First-principles data

AsGa₄In₂N₅ in Cm, No. 8 was studied in PET-OMat-S (machine-learned potential), where its Voigt–Reuss–Hill shear modulus equals 60.13 GPa, its VRH Young's modulus equals 154.0 GPa, its maximum phonon frequency at Γ (simulation cell) equals 634.5 1/cm, its mixing enthalpy with respect to Cmc21 InGa₂N₃ and Cmc21 InGa₂As₃ equals 139.0 meV per atom, its Poisson's ratio (Voigt–Reuss–Hill average) equals 0.280 and its estimated Vickers hardness (empirical correlation) equals 9.080 GPa.

Within PET-OMat-S (machine-learned potential), Cr4Mo3WN8 in P-3m1 is found to have a Voigt–Reuss–Hill shear modulus of 185.4 GPa, a VRH Young's modulus of 452.6 GPa, a C11 of 412.3 GPa, a C12 of 103.1 GPa, a C13 of 219.8 GPa and a C33 of 654.7 GPa.

Ge₂MgO₅ in Pc, No. 7 was studied in SevenNet-0 (machine-learned potential), where its Voigt–Reuss–Hill shear modulus equals 41.24 GPa, its VRH Young's modulus equals 105.2 GPa and its Poisson's ratio (Voigt–Reuss–Hill average) equals 0.276.

ordered Hf₀.₅Ti₀.₅Se₂ in Pc, No. 7 was studied in MACE-MPA-0 (machine-learned potential), where its Voigt–Reuss–Hill shear modulus equals 25.22 GPa, its VRH Young's modulus equals 63.83 GPa, its Poisson's ratio (Voigt–Reuss–Hill average) equals 0.265, its aggregate compressional wave velocity VP equals 3.388 km/s, its S-wave velocity of the polycrystalline material equals 1.915 km/s and its θD^el equals 226.9 K.

Within PET-OMAD-S (machine-learned potential), AlGa₄InN₆ in P3, No. 143 is found to have a Voigt–Reuss–Hill shear modulus of 91.34 GPa, a VRH Young's modulus of 232.9 GPa, a maximum phonon frequency at Γ (simulation cell) of 708.4 1/cm, a mixing enthalpy with respect to P31m Ga₅AlN₆ and P31m In₅AlN₆ of 7.055 meV per atom, a Poisson's ratio (Voigt–Reuss–Hill average) of 0.275 and an estimated Vickers hardness (empirical correlation) of 13.79 GPa.

Within DFT (PBEsol), BiIn₅Sb₄ in Imm2, No. 44 (remark: doubtful) is found to have a Voigt–Reuss–Hill shear modulus of 17.00 GPa, a VRH Young's modulus of 44.84 GPa and a Poisson's ratio (Voigt–Reuss–Hill average) of 0.318.

GeSb2SeTe3 in R3m was studied in DFT-LDA, where its Voigt–Reuss–Hill shear modulus equals 27.69 GPa, its VRH Young's modulus equals 68.46 GPa, its C11 equals 94.56 GPa, its C12 equals 23.93 GPa and its C13 equals 28.60 GPa.

Within PET-MAD-S 1.6 (machine-learned potential), In6P5As in Cm is found to have a Voigt–Reuss–Hill shear modulus of 28.60 GPa and a VRH Young's modulus of 74.53 GPa.

Al₂As₃BiGa₂ in Pm, No. 6 was studied in PET-OMat-S (machine-learned potential), where its Voigt–Reuss–Hill shear modulus equals 32.30 GPa, its VRH Young's modulus equals 80.49 GPa and its Poisson's ratio (Voigt–Reuss–Hill average) equals 0.246.

Within PET-OMAD-S (machine-learned potential), GaIn₂N₆Sc₃ in P31m, No. 157 is found to have a Voigt–Reuss–Hill shear modulus of 50.53 GPa, a VRH Young's modulus of 135.6 GPa, a C11 of 231.4 GPa, a C12 of 117.2 GPa, a C13 of 110.9 GPa and a C33 of 166.9 GPa.

Within PET-OMat-S (machine-learned potential), ordered Hf₀.₂₅Zr₀.₇₅N in Imm2, No. 44 is found to have a Voigt–Reuss–Hill shear modulus of 141.2 GPa, a VRH Young's modulus of 353.1 GPa and a Poisson's ratio (Voigt–Reuss–Hill average) of 0.250.

Within PET-OMAD-S (machine-learned potential), As₄Sb₂Sr₃Zn₆ in C2/m, No. 12 is found to have a Voigt–Reuss–Hill shear modulus of 27.18 GPa, a VRH Young's modulus of 69.88 GPa, a maximum phonon frequency at Γ (simulation cell) of 210.0 1/cm, a mixing enthalpy with respect to P3̄m1 SrZn₂Sb₂ and P3̄m1 SrZn₂As₂ of 8.855 meV per atom, a Poisson's ratio (Voigt–Reuss–Hill average) of 0.285 and an aggregate compressional wave velocity VP of 3.986 km/s.

Within r2SCAN meta-GGA, β-trigermanium tetranitride in P6₃/m, No. 176 is found to have a Voigt–Reuss–Hill shear modulus of 88.03 GPa, a VRH Young's modulus of 230.2 GPa, a C11 of 319.4 GPa, a C12 of 164.4 GPa, a C13 of 97.49 GPa and a C33 of 436.1 GPa. Experimentally, Ge3N4 (Fd-3m) has a shear modulus of 188 GPa (laser ultrasonics).

Within DFT (PBEsol), In2Ga2S3Se in Pm is found to have a Voigt–Reuss–Hill shear modulus of 24.64 GPa, a VRH Young's modulus of 60.29 GPa, a Poisson's ratio (Voigt–Reuss–Hill average) of 0.223, an aggregate compressional wave velocity VP of 3.656 km/s, a S-wave velocity of the polycrystalline material of 2.182 km/s and a θD^el of 257.3 K.

ordered Na₀.₂₅Li₀.₇₅H in Pm3̄m, No. 221 was studied in DFT (PBEsol), where its Voigt–Reuss–Hill shear modulus equals 33.78 GPa, its VRH Young's modulus equals 75.85 GPa and its mixing enthalpy with respect to Fm3̄m LiH and Fm3̄m NaH equals 53.54 meV per atom.

Within MACE-MPA-0+D3(BJ) (machine-learned potential), ordered Sn₀.₇₅Si₀.₂₅O₂ in Immm, No. 71 is found to have a Voigt–Reuss–Hill shear modulus of 89.09 GPa, a VRH Young's modulus of 232.9 GPa, a maximum phonon frequency at Γ (simulation cell) of 792.9 1/cm, a mixing enthalpy with respect to P42/mnm SnO₂ and P42/mnm SiO₂ of 82.56 meV per atom, a Poisson's ratio (Voigt–Reuss–Hill average) of 0.307 and an aggregate compressional wave velocity VP of 7.105 km/s.